{"compound": "HSe", "space_group": "P41212", "method": "SevenNet-l3i5+D3(BJ) (machine-learned potential)", "shear modulus (Hill average) [GPa]": 10.14, "Young's modulus (Hill average) [GPa]": 26.50, "elastic constant C11 [GPa]": 43.81, "elastic constant C12 [GPa]": 16.49, "elastic constant C13 [GPa]": 16.01, "elastic constant C33 [GPa]": 26.87}
{"compound": "Pb3Sn2S2Se3", "space_group": "R3m, No. 160", "method": "MACE-MPA-0 (machine-learned potential)", "shear modulus (Hill average) [GPa]": 14.50, "Young's modulus (Hill average) [GPa]": 37.90, "Poisson's ratio (Hill average)": 0.307, "longitudinal speed of sound in a polycrystal [km/s]": 2.767, "transverse speed of sound in a polycrystal [km/s]": 1.460, "elastic Debye temperature [K]": 159.4}
{"compound": "ZrTaSi2", "space_group": "Pmc2_1, No. 26", "method": "PET-OMat-S (machine-learned potential)", "shear modulus (Hill average) [GPa]": 100.8, "Young's modulus (Hill average) [GPa]": 251.1, "Poisson's ratio (Hill average)": 0.246, "longitudinal speed of sound in a polycrystal [km/s]": 6.013, "transverse speed of sound in a polycrystal [km/s]": 3.491, "elastic Debye temperature [K]": 453.2}
{"compound": "ordered Hf0.5Zr0.5NbN2", "space_group": "Pmmm, No. 47", "method": "MACE-MPA-0 (machine-learned potential)", "shear modulus (Hill average) [GPa]": 89.21, "Young's modulus (Hill average) [GPa]": 241.2}
{"compound": "HfTaSi2", "space_group": "P4/mmm, No. 123", "method": "MACE-MPA-0 (machine-learned potential)", "shear modulus (Hill average) [GPa]": 72.14, "Young's modulus (Hill average) [GPa]": 182.7, "elastic constant C11 [GPa]": 221.6, "elastic constant C12 [GPa]": 145.1, "elastic constant C13 [GPa]": 22.31, "elastic constant C33 [GPa]": 349.2}
{"compound": "RbGeBr2I", "space_group": "P4/mmm", "method": "PET-OMAD-S (machine-learned potential)", "shear modulus (Hill average) [GPa]": 12.28, "Young's modulus (Hill average) [GPa]": 31.35, "elastic constant C11 [GPa]": 53.95, "elastic constant C12 [GPa]": 9.97, "elastic constant C13 [GPa]": 7.45, "elastic constant C33 [GPa]": 52.53}
{"compound": "ordered Ta0.5Nb0.5Bi", "space_group": "Imm2, No. 44", "method": "DFT (PBE)", "remark": "doubtful", "shear modulus (Hill average) [GPa]": 27.98, "Young's modulus (Hill average) [GPa]": 77.27, "Poisson's ratio (Hill average)": 0.381, "longitudinal speed of sound in a polycrystal [km/s]": 3.428, "transverse speed of sound in a polycrystal [km/s]": 1.505, "elastic Debye temperature [K]": 177.2}
{"compound": "GaYN2", "space_group": "P3m1, No. 156", "method": "DFT (PBE)", "shear modulus (Hill average) [GPa]": 37.55, "Young's modulus (Hill average) [GPa]": 101.9, "elastic constant C11 [GPa]": 174.2, "elastic constant C12 [GPa]": 82.80, "elastic constant C13 [GPa]": 94.84}
{"compound": "Heusler YCu2In", "method": "SevenNet-l3i5 (machine-learned potential)", "shear modulus (Hill average) [GPa]": 26.27, "Young's modulus (Hill average) [GPa]": 71.40, "elastic constant C11 [GPa]": 115.2, "elastic constant C12 [GPa]": 69.16, "elastic constant C44 [GPa]": 28.68, "Poisson's ratio (Hill average)": 0.359}
{"compound": "Pd2GeSi", "space_group": "P21", "method": "PET-OMAD-S (machine-learned potential)", "remark": "doubtful: it relaxed to a cell whose proportions differ from the given one's by over 8%", "shear modulus (Hill average) [GPa]": 29.95, "Young's modulus (Hill average) [GPa]": 84.10, "Poisson's ratio (Hill average)": 0.404, "longitudinal speed of sound in a polycrystal [km/s]": 4.588, "transverse speed of sound in a polycrystal [km/s]": 1.843, "elastic Debye temperature [K]": 253.3}
{"compound": "Cs2CdHgF6", "space_group": "Fm-3m", "method": "DFT (PBE)", "shear modulus (Hill average) [GPa]": 18.41, "Young's modulus (Hill average) [GPa]": 49.35, "elastic constant C11 [GPa]": 80.80, "elastic constant C12 [GPa]": 36.75, "elastic constant C44 [GPa]": 16.33}
{"compound": "Li7Ge2", "space_group": "Cmmm, No. 65", "system": "on the lattice of Li7Sn2", "method": "PET-OMAD-S (machine-learned potential)", "shear modulus (Hill average) [GPa]": 14.50, "Young's modulus (Hill average) [GPa]": 33.56, "Poisson's ratio (Hill average)": 0.157, "longitudinal speed of sound in a polycrystal [km/s]": 4.141, "transverse speed of sound in a polycrystal [km/s]": 2.641, "elastic Debye temperature [K]": 334.8}
{"compound": "In2GaN2As", "space_group": "Imm2, No. 44", "method": "PET-OMAD-S+D3(BJ) (machine-learned potential)", "shear modulus (Hill average) [GPa]": 43.02, "Young's modulus (Hill average) [GPa]": 114.2, "Poisson's ratio (Hill average)": 0.328, "Vickers hardness (empirical estimate) [GPa]": 6.497, "longitudinal speed of sound in a polycrystal [km/s]": 5.064, "transverse speed of sound in a polycrystal [km/s]": 2.564}
{"compound": "rock-salt HfC", "system": "at 3 GPa", "method": "PET-OMAD-S (machine-learned potential)", "shear modulus (Hill average) [GPa]": 166.4, "Young's modulus (Hill average) [GPa]": 406.0, "elastic constant C11 [GPa]": 544.2, "elastic constant C12 [GPa]": 90.76, "elastic constant C44 [GPa]": 135.0, "Poisson's ratio (Hill average)": 0.220, "lab value": "HfC (B1 NaCl, Fm-3m) at ambient pressure: C11 500 GPa (298 K), C12 114 GPa (298 K), C44 180 GPa (298 K); HfC (Fm-3m) at ambient pressure: Young's modulus 460 GPa, Poisson's ratio 0.17 (298 K); HfC (rock salt, Fm-3m) at ambient pressure: shear modulus 179 GPa"}
{"compound": "cubic SrHfO3", "space_group": "Pm-3m, No. 221", "method": "MACE-MPA-0 (machine-learned potential)", "shear modulus (Hill average) [GPa]": 98.94, "Young's modulus (Hill average) [GPa]": 247.1, "elastic constant C11 [GPa]": 333.0, "elastic constant C12 [GPa]": 79.19, "elastic constant C44 [GPa]": 83.69, "Poisson's ratio (Hill average)": 0.249, "lab value": "SrHfO3 (Pnma): Young's modulus 219.8 GPa (polycrystal); SrHfO3 (orthorhombic perovskite, Pnma): shear modulus 87.9 GPa (ceramic, 298 K, 91% dense, ultrasonic pulse-echo)"}
{"compound": "Ga5AlN6", "space_group": "Cm, No. 8", "method": "PET-OMAD-S (machine-learned potential)", "shear modulus (Hill average) [GPa]": 103.8, "Young's modulus (Hill average) [GPa]": 262.2, "Poisson's ratio (Hill average)": 0.263, "Vickers hardness (empirical estimate) [GPa]": 15.67, "longitudinal speed of sound in a polycrystal [km/s]": 7.550, "transverse speed of sound in a polycrystal [km/s]": 4.280}